Task: estimate the DFT-PBE result for HfVO$_{4}$ (#115).
Answer: calculated density 7.800 g/cm³, length of lattice vector a 3.476 Å, unit-cell parameter c 5.170 Å and average nearest-neighbor distance at the 4-coordinate V site 1.952 Å

Task: estimate the DFT-PBE result for Ge$_{3}$C (#10).
Answer: calculated density 5.218 g/cm³, average distance from each atom to its closest neighbor 2.035 Å, length of lattice vector a 6.067 Å, length of lattice vector b 3.661 Å, unit-cell parameter c 6.590 Å and interaxial angle β in the conventional cell 90.60 degrees

Task: estimate the DFT-PBE result for HfZrSi$_{2}$N$_{4}$O$_{2}$ (#1).
Answer: calculated density 4.743 g/cm³, average distance from each atom to its closest neighbor 1.782 Å, length of lattice vector a 5.383 Å, length of lattice vector b 5.531 Å, unit-cell parameter c 5.651 Å and average nearest-neighbor distance at the 4-coordinate Zr site 2.075 Å

Experimentally, MoP (hexagonal, P-6m2) has a density of 7.34 g/cm³ (298 K).
Task: estimate the DFT-PBEsol result for MoP (#62).
Answer: calculated density 7.433 g/cm³, average distance from each atom to its closest neighbor 2.447 Å, length of lattice vector a 5.663 Å, length of lattice vector b 3.200 Å, unit-cell parameter c 6.259 Å and average nearest-neighbor distance at the 6-coordinate Mo site 2.486 Å

Q: What does DFT-PBEsol give for half-Heusler TiNiSi?
A: The calculated density is 5.316 g/cm³, the average distance from each atom to its closest neighbor is 2.390 Å, the length of lattice vector a is 5.521 Å and the average nearest-neighbor distance at the 4-coordinate Si site is 2.390 Å.

Task: estimate the DFT (r2SCAN) result for rock-salt YSe (Fm-3m) (-1.2% biaxial strain in the (001) plane).
Answer: calculated density 5.962 g/cm³, average distance from each atom to its closest neighbor 2.845 Å, d$_{min}$(Y–first shell) 2.845 Å, maximum first-shell Y–neighbour separation r$_{max}$ 2.888 Å and strain perpendicular to the (001) plane 0.304 %

Task: estimate the DFT-PBEsol result for zinc-blende SnGe (+1.5% equibiaxial strain in (001)).
Answer: calculated density 5.487 g/cm³, average distance from each atom to its closest neighbor 2.660 Å, d$_{min}$(Sn–first shell) 2.660 Å, maximum first-shell Sn–neighbour separation r$_{max}$ 2.660 Å and strain perpendicular to the (001) plane -1.396 %

Q: What does DFT-PBEsol give for TlW$_{6}$O$_{18}$ (#183)?
A: The calculated density is 7.302 g/cm³, the average distance from each atom to its closest neighbor is 1.951 Å, the length of lattice vector a is 7.415 Å, the unit-cell parameter c is 7.618 Å and the average nearest-neighbor distance at the 6-coordinate Tl site is 3.050 Å.

Task: estimate the DFT-PBEsol result for CdMgTe$_{2}$ (#156).
Answer: calculated density 4.809 g/cm³, average distance from each atom to its closest neighbor 2.796 Å, length of lattice vector a 4.576 Å, unit-cell parameter c 7.463 Å and average nearest-neighbor distance at the 4-coordinate Mg site 2.789 Å

Q: What does DFT-PBE give for NiTi$_{2}$ (#225)?
A: The calculated density is 5.135 g/cm³, the average distance from each atom to its closest neighbor is 2.531 Å, the length of lattice vector a is 5.846 Å and the average nearest-neighbor distance at the 4-coordinate Ti site is 2.531 Å.

As measured, ZrTiO4 (orthorhombic, Pbcn) has a density of 5.15 g/cm³ (theoretical density from unit cell).
Task: estimate the DFT-PBE result for ZrTiO$_{4}$ (#7).
Answer: calculated density 5.015 g/cm³, average distance from each atom to its closest neighbor 1.924 Å, length of lattice vector a 4.999 Å, length of lattice vector b 5.001 Å, unit-cell parameter c 5.413 Å and interaxial angle β in the conventional cell 96.33 degrees

Q: What does PBE+D3(BJ) give for HfZrCl$_{8}$ (#3)?
A: The calculated density is 3.344 g/cm³, the average distance from each atom to its closest neighbor is 2.386 Å, the length of lattice vector a is 6.195 Å, the length of lattice vector b is 7.403 Å, the unit-cell parameter c is 6.322 Å and the interaxial angle β in the conventional cell is 108.6 degrees.

Experiment gives K2TeBr6 (Fm-3m) a = 10.746 Å (diffraction).
Q: What does DFT (r2SCAN) give for cubic K$_{2}$TeBr$_{6}$?
A: The calculated density is 3.655 g/cm³, the average distance from each atom to its closest neighbor is 2.951 Å, the length of lattice vector a is 10.76 Å and the average nearest-neighbor distance at the 6-coordinate Te site is 2.707 Å.

Q: What does DFT-PBEsol give for LaCdGa (#187)?
A: The calculated density is 7.299 g/cm³, the average distance from each atom to its closest neighbor is 2.918 Å, the length of lattice vector a is 4.709 Å, the unit-cell parameter c is 3.804 Å and the average nearest-neighbor distance at the 3-coordinate Cd site is 2.718 Å.

Q: What does DFT (r2SCAN) give for Cd3BiNAs2 (P-6m2)?
A: The calculated density is 6.357 g/cm³, the average distance from each atom to its closest neighbor is 2.468 Å, the length of lattice vector a is 4.399 Å, the unit-cell parameter c is 11.07 Å and the average nearest-neighbor distance at the 5-coordinate N site is 2.488 Å.

Q: What does DFT-PBE give for SrAl$_{2}$PbO$_{6}$ (#123)?
A: The calculated density is 6.614 g/cm³, the average distance from each atom to its closest neighbor is 2.066 Å, the length of lattice vector a is 3.827 Å, the unit-cell parameter c is 7.623 Å and the average nearest-neighbor distance at the 12-coordinate Sr site is 2.722 Å.

When MgTe (wurtzite, P63mc) is measured, the density is 3.85 g/cm³.
Task: estimate the DFT-PBEsol result for NaCl-type MgTe.
Answer: calculated density 4.898 g/cm³, average distance from each atom to its closest neighbor 2.953 Å, length of lattice vector a 5.906 Å and shortest interatomic distance involving Mg 2.953 Å

Q: What does DFT-PBEsol give for Na2FI (R-3m)?
A: The calculated density is 3.620 g/cm³, the average distance from each atom to its closest neighbor is 2.700 Å, the length of lattice vector a is 3.956 Å, the unit-cell parameter c is 19.48 Å and the average nearest-neighbor distance at the 6-coordinate I site is 3.073 Å.

Q: What does DFT (LDA) give for Al4NAsSb2 (R3m)?
A: The calculated density is 4.154 g/cm³, the average distance from each atom to its closest neighbor is 2.301 Å, the length of lattice vector a is 3.919 Å, the unit-cell parameter c is 39.70 Å and the Al-site bond distance averaged over the first neighbor shell is 2.393 Å.

Q: What does DFT (r2SCAN) give for Cs$_{3}$LuBr$_{6}$ (#225)?
A: The calculated density is 3.835 g/cm³, the average distance from each atom to its closest neighbor is 3.117 Å, the length of lattice vector a is 12.22 Å and the average nearest-neighbor distance at the 6-coordinate Lu site is 2.733 Å.

Task: estimate the DFT-PBEsol result for RbScH$_{4}$ (#119).
Answer: calculated density 2.382 g/cm³, average distance from each atom to its closest neighbor 2.057 Å, length of lattice vector a 7.885 Å, unit-cell parameter c 3.015 Å and average nearest-neighbor distance at the 4-coordinate Sc site 1.942 Å

Task: estimate the DFT (r2SCAN) result for GaB$_{2}$N$_{2}$P (#156).
Answer: calculated density 4.260 g/cm³, average distance from each atom to its closest neighbor 1.757 Å, length of lattice vector a 3.018 Å, unit-cell parameter c 7.429 Å and average nearest-neighbor distance at the 4-coordinate Ga site 1.906 Å

Task: estimate the DFT-PBEsol result for CaTaBiO$_{6}$ (#216).
Answer: calculated density 6.764 g/cm³, average distance from each atom to its closest neighbor 2.061 Å, length of lattice vector a 8.023 Å and average nearest-neighbor distance at the 6-coordinate Bi site 2.062 Å

Q: What does DFT-PBE give for InNbO$_{3}$ (#155)?
A: The calculated density is 5.616 g/cm³, the average distance from each atom to its closest neighbor is 2.106 Å, the length of lattice vector a is 6.024 Å, the unit-cell parameter c is 14.44 Å and the average nearest-neighbor distance at the 6-coordinate Nb site is 2.026 Å.